Calculated properties

| compound | symmetry | case | theory | remark | result | observed |
|---|---|---|---|---|---|---|
| Cr2Hf4BN | P-3m1, No. 164 | - | MACE-MPA-0 (machine-learned potential) | without LO-TO splitting | ω_max(Γ) 391 cm^-1 | - |
| vacancy-ordered double perovskite PtCs2I6 | - | -1.2% biaxial strain in the (001) plane | HSE06@PBE | - | computed minimum direct band gap 1.207 eV | unstrained PtCs2I6 (Fm-3m): optical gap = 1.3 eV (powder, UV-vis-NIR with integrating sphere) |
| NbTaPdS6 | - | two-dimensional structure, +1% biaxial strain in its plane | PBE | - | DOS within ~0.2 eV of E_F 0.166 states/eV per atom | - |
| NaNF6 | Fm-3m, No. 225 | - | PBEsol | without LO-TO splitting | ω_max(Γ) 700 cm^-1 | - |
| rutile HfO2 | - | - | PBE | - | static relative permittivity 28.3 | HfO2 (phase not stated): static permittivity = 25 (bulk value) |
| ordered Ge1.5Si1.5N4 | P-6, No. 174 | +2% uniaxial strain along [0001] | PET-OMat-S (machine-learned potential) | - | strain energy E_s 5.756 meV atom⁻¹; σ_uniaxial (tensile > 0) 7.884 GPa | - |
| PtSnS4 | P3m1, No. 156 | +1.6% biaxial strain in the (0001) plane | PBE+D3(BJ) | - | volume per atom 20.8 Å³/atom | - |
| Pd4BC | I422, No. 97 | - | PBEsol | - | E_f 0.36 eV/atom | - |